Simulation summary

With r2SCAN, we obtain for 211 MAX phase AlCV2 a B_0 of 186 GPa. Measurements on it find a bulk modulus of 152 GPa (polycrystal, ultrasonic speeds of sound). Calculations on Li24CoNb7O32 (Cm) with HSEsol yield a heat of formation of -2.42 eV per atom. With HSE06, we obtain for rhombohedral CLu2Se (R-3m) a theoretical E_gap of 0.19 eV. Calculations on the (103) surface plane of orthorhombic C3Ta2Ti (Immm) with PET-MAD yield a non-dissociative H2O adsorption energy for structures optimised and evaluated with a machine-learning interatomic potential of -0.71 eV. Calculations on rhombohedral Li3NdSe3 (R-3) with r2SCAN yield a shear modulus of elasticity of 25 GPa and a Young's modulus of 61 GPa. With r2SCAN, we obtain for tetragonal LaMn2P2 (I4/mmm) an average volume per atom of 18.5 Å³ per atom. With r2SCAN+U, we obtain for the (010) surface plane of monoclinic MgO4W a semilocal EA of 3.32 eV and an ionization potential (semilocal DFT) of 7.27 eV. Calculations on monoclinic Se2Sn (P2_1/c) with rev-vdW-DF2 yield an average volume per atom of 30.3 Å³ per atom. In the lab, Se2Sn (P-3m1) shows a volume of 25.73 Å³/atom (diffraction).